Simulation summary

| Compound | Space group | Case | Functional | Remark | Highest Γ-point phonon frequency [cm⁻¹] | experimental value |
|---|---|---|---|---|---|---|
| trigonal tin germanide SnGe3 | No. 164 | under biaxial strain of +3% in the (0001) plane | GFN1-xTB (tight binding) | without LO-TO splitting | 241 | - |
| LiGaS2 | P3m1 | - | LDA | without LO-TO splitting | 496 | - |
| Cs2SnGeCl6 | P4/m | - | MACE-MPA-0 (machine-learned potential) | without LO-TO splitting | 275 | - |
| orthorhombic magnesium zinc oxide MgZn3O4 | No. 25 | - | rigid-ion Morse (force field) | without LO-TO splitting | 635 | - |
| Mg3Na2P2S | P4/mmm | - | SevenNet-0 (machine-learned potential) | without LO-TO splitting | 378 | - |
| trigonal SiGe7 | No. 156 | [0001] axis strained uniaxially by -4.5% | PBEsol | without LO-TO splitting | 413 | - |
| tetragonal aluminum indium nitride AlInN2 | No. 115 | - | PET-OMat-S+D3(BJ) (machine-learned potential) | without LO-TO splitting | 630 | - |
| orthorhombic In2SeS | No. 31 | - | PBE | without LO-TO splitting | 296 | - |
| rutile tin dioxide | No. 136 | +2% equibiaxial strain in (001), other strain components zero | SevenNet-l3i5 (machine-learned potential) | without LO-TO splitting | 678 | unstrained SnO2 (rutile (cassiterite), P42/mnm): highest zone-centre phonon = 773 cm⁻¹ (Raman) |
| tetragonal Cd2SeS | No. 115 | - | Stillinger-Weber (force field) | without LO-TO splitting | 368 | - |
| tetragonal intermetallic NbBi | No. 109 | under biaxial strain of +0.8% in the (001) plane | PET-MAD-S 1.6 (machine-learned potential) | without LO-TO splitting | 219 | - |
| monoclinic indium thallium aluminum antimonide InTl4AlSb6 | No. 8 | - | PET-OMAD-S (machine-learned potential) | without LO-TO splitting | 283 | - |
| TiZr2TaSi4 | Pmm2 | - | PET-OMat-S (machine-learned potential) | without LO-TO splitting | 387 | - |
| orthorhombic titanium molybdenum boride TiMoB4 | No. 47 | - | MACE-MPA-0 (machine-learned potential) | without LO-TO splitting | 837 | - |
| cubic intermetallic NbTaCo4 | No. 216 | - | SevenNet-0 (machine-learned potential) | without LO-TO splitting | 304 | - |
| orthorhombic intermetallic TiW | No. 65 | - | PBE | without LO-TO splitting | 231 | - |
| orthorhombic ruthenium platinum oxide RuPtO4 | No. 65 | - | PBEsol | without LO-TO splitting | 727 | - |
| boron nitride | - | 2D form, biaxially strained in plane by +0.75% | MACE-MPA-0 (machine-learned potential) | without LO-TO splitting | 730 | - |
| β-CoGa | - | under biaxial strain of +3% in the (110) plane | r2SCAN | without LO-TO splitting | 253 | - |
| rhombohedral intermetallic AlCu | No. 166 | - | LDA | without LO-TO splitting | 340 | - |
| monoclinic SnSi5Ge6 | No. 5 | under biaxial strain of +2% in the (010) plane | GFN1-xTB (tight binding) | without LO-TO splitting | 330 | - |
| cubic barium titanium manganese oxide Ba2TiMnO6 | No. 225 | - | SevenNet-0 (machine-learned potential) | not the ground state; without LO-TO splitting | 602 | - |
| hexagonal Ti3Co3Ge2Si | No. 189 | - | MACE-MPA-0 (machine-learned potential) | without LO-TO splitting | 402 | - |
| rhombohedral yttrium scandium gallium nitride YSc3Ga3N7 | No. 160 | - | PET-OMAD-S (machine-learned potential) | without LO-TO splitting | 652 | - |
| CdCO3 | R-3c | on the lattice of MgCO3 | LDA | without LO-TO splitting | 1594 | - |
| beta-silicon nitride | No. 176 | at 8 GPa | PBEsol | without LO-TO splitting | 1078 | Si3N4 (P63/m) at ambient pressure: highest zone-centre phonon = 1047 cm⁻¹ (Raman) |
| wurtzite zinc telluride | No. 186 | under biaxial strain of -1.5% in the (0001) plane | PBEsol | without LO-TO splitting | 190 | unstrained ZnTe (zinc blende, F-43m): highest zone-centre phonon = 177 cm⁻¹ (single crystal, 300 K, off-resonance Raman) |
| Zr2As2ClBr | - | 2D form | PET-MAD-S 1.6 (machine-learned potential) | without LO-TO splitting | 273 | - |
| orthorhombic Ge4SSe2Te | No. 25 | - | WC | without LO-TO splitting | 227 | - |
| rhombohedral TiSiC2 | No. 160 | [0001] axis strained uniaxially by +2% | PET-OMat-S (machine-learned potential) | without LO-TO splitting | 712 | - |
| TiNiGeSi | Pm | - | MACE-MPA-0 (machine-learned potential) | without LO-TO splitting | 312 | - |
| bismuth indium selenide BiInSe3 | - | 2D form, biaxially strained in plane by +1.6% | PBE+D4 | without LO-TO splitting | 187 | - |